First-principles data

We ran DFT-r2SCAN on chromium boride (CrB₂) [I4₁/amd, No. 141] and found that its shear elastic modulus is 197 GPa and its Young modulus is 472 GPa. As measured, CrB2 (P6/mmm) has a shear modulus of 175 GPa (single crystal, 300 K, rectangular parallelepiped resonance) and a Young's modulus of 540 GPa.

We ran DFT-r2SCAN on FeSi-type RuSi [P213] and found that its shear elastic modulus is 114 GPa and its Young modulus is 291 GPa.

When ordered Ba₀.₅Ca₀.₅F₂ [I4₁/amd, No. 141] is calculated with r2SCAN+U, the shear elastic modulus is 29 GPa and the Young modulus is 76 GPa.

We ran DFT-r2SCAN on lutetium scandium gallium oxide (Lu₃Sc₂Ga₃O₁₂) [Ia-3d, No. 230] and found that its shear elastic modulus is 81 GPa and its Young modulus is 211 GPa.